With PET-OMat-S (machine-learned potential), we obtain for Zn2Al7 (P-31m) a Hill-averaged shear modulus G_H of 18.26 GPa, a Hill Young's modulus E_H of 50.60 GPa, an elastic constant C11 of 96.31 GPa, an elastic constant C12 of 58.31 GPa, an elastic constant C13 of 63.86 GPa and an elastic constant C33 of 99.00 GPa.
With SevenNet-l3i5 (machine-learned potential), we obtain for MoCoNi2Al2 (No. 139) a Hill-averaged shear modulus G_H of 64.82 GPa, a Hill Young's modulus E_H of 172.8 GPa, a max. Γ phonon freq. (computed cell) of 408.7 cm⁻¹, a ΔE_mix vs. P4/mmm MoNi3Al2 and P4/mmm MoCo3Al2 of 9.405 meV per atom, a ν_H of 0.333 and a v_L (polycrystal) of 5.980 km/s.
When InSb (F-43m) is measured, the shear modulus is 22.1 GPa (isotropic average of measured elastic constants). When InSb (zincblende, F-43m) is measured, the Young's modulus is 61.9 GPa (isotropic polycrystal average). With GGA-PBEsol, we obtain for InSb (P42/mnm) a Hill-averaged shear modulus G_H of 13.59 GPa, a Hill Young's modulus E_H of 36.54 GPa, an elastic constant C11 of 49.59 GPa, an elastic constant C12 of 35.08 GPa, an elastic constant C13 of 27.63 GPa and an elastic constant C33 of 74.73 GPa.
With PET-OMAD-S (machine-learned potential), we obtain for In3GaP3Sb (No. 25) a Hill-averaged shear modulus G_H of 26.97 GPa, a Hill Young's modulus E_H of 70.22 GPa, a ν_H of 0.302, a calculated Vickers hardness (empirical relation) of 4.072 GPa, a v_L (polycrystal) of 4.340 km/s and a speed of sound (shear waves, polycrystal) of 2.311 km/s.
Calculations on Ca2GaIO6 (R3) with SevenNet-0 (machine-learned potential) yield a Hill-averaged shear modulus G_H of 27.78 GPa, a Hill Young's modulus E_H of 71.11 GPa, an elastic constant C11 of 122.2 GPa, an elastic constant C12 of 50.71 GPa, an elastic constant C13 of 28.57 GPa and an elastic constant C33 of 61.82 GPa.
With r²SCAN, we obtain for TiCo3Al2 (P4/mmm) (remark: doubtful) a Hill-averaged shear modulus G_H of 104.2 GPa, a Hill Young's modulus E_H of 261.6 GPa, an elastic constant C11 of 277.4 GPa, an elastic constant C12 of 133.3 GPa, an elastic constant C13 of 122.7 GPa and an elastic constant C33 of 288.0 GPa.
With SevenNet-0 (machine-learned potential), we obtain for Ti5HfCN5 (No. 156) a Hill-averaged shear modulus G_H of 132.0 GPa, a Hill Young's modulus E_H of 342.2 GPa, an elastic constant C11 of 440.8 GPa, an elastic constant C12 of 176.5 GPa, an elastic constant C13 of 218.2 GPa and an elastic constant C33 of 408.4 GPa.
With MACE-MPA-0 (machine-learned potential), we obtain for Pd2AuAgSn (No. 156) a Hill-averaged shear modulus G_H of 22.63 GPa, a Hill Young's modulus E_H of 62.56 GPa, an elastic constant C11 of 123.4 GPa, an elastic constant C12 of 84.80 GPa, an elastic constant C13 of 56.68 GPa and an elastic constant C33 of 155.6 GPa.
With PET-OMat-S (machine-learned potential), we obtain for ordered Hf0.75Zr1.25S (No. 8) a Hill-averaged shear modulus G_H of 60.46 GPa, a Hill Young's modulus E_H of 156.3 GPa, a max. Γ phonon freq. (computed cell) of 357.3 cm⁻¹, a ΔE_mix vs. P-3m1 Zr2S and P-3m1 Hf2S of -0.110 meV per atom, a ν_H of 0.293 and a v_L (polycrystal) of 5.155 km/s.
Calculations on Ta2VPd9 (No. 164) with SevenNet-0 (machine-learned potential) yield a Hill-averaged shear modulus G_H of 48.76 GPa, a Hill Young's modulus E_H of 134.4 GPa, a max. Γ phonon freq. (computed cell) of 196.2 cm⁻¹, a ΔE_mix vs. Pm-3m VPd3 and Pm-3m TaPd3 of -25.97 meV per atom, a ν_H of 0.378 and a v_L (polycrystal) of 4.493 km/s.
Calculations on Be4SeO3 (No. 215) with GGA-PBEsol yield a Hill-averaged shear modulus G_H of 101.9 GPa, a Hill Young's modulus E_H of 250.4 GPa, a max. Γ phonon freq. (computed cell) of 936.5 cm⁻¹, a ΔE_mix vs. F-43m BeSe and F-43m BeO of 417.6 meV per atom, a ν_H of 0.229 and a v_L (polycrystal) of 8.835 km/s.
With HSE, we obtain for ScIr2Pb (No. 225) (remark: doubtful: the cell is unstable against strain in DFT) a Hill-averaged shear modulus G_H of 42.61 GPa, a Hill Young's modulus E_H of 118.5 GPa, an elastic constant C11 of 197.3 GPa, an elastic constant C12 of 171.5 GPa, an elastic constant C44 of 89.36 GPa and a ν_H of 0.390.